First-principles data

HSE06 predicts that orthorhombic AuCuSr2As2 [Pmm2] has a calculated band gap of 0.00 eV. HSE06 predicts that BaTiN2 [P4/nmm] has a calculated band gap of 1.80 eV. r2SCANh predicts that LiCuGa2O4 [Pc] has a calculated band gap of 1.07 eV. PBE gives EuNi2Ru2B4 [P42] a calculated band gap of 0.00 eV. HSE06 gives Tl2PbGeSe4 [I-42m] a calculated band gap of 1.40 eV. r2SCAN+rVV10 gives rhombohedral AgI2 [R-3m] a calculated band gap of 0.36 eV. In experiments on La4O4Se3 (Amm2), the band gap is 1.9 eV (powder, diffuse reflectance). HSE06 predicts that orthorhombic La4O4Se3 [Amm2] has a calculated band gap of 2.24 eV. r2SCAN gives Y3ZrSb5 [P63/mcm] a calculated band gap of 0.00 eV. evGW0 predicts that triclinic TiLi3RbO4 [P-1] has a calculated band gap of 7.38 eV. r2SCAN+rVV10 predicts that talc-1A (Mg3Si4O12H2) has a calculated band gap of 6.07 eV. HSE06 gives LiSmO2 [P21/c] (remark: 4f levels left out) a calculated band gap of 5.20 eV. PBE gives tetragonal ordered Ta0.5Nb0.5B [I41md] a calculated band gap of 0.00 eV.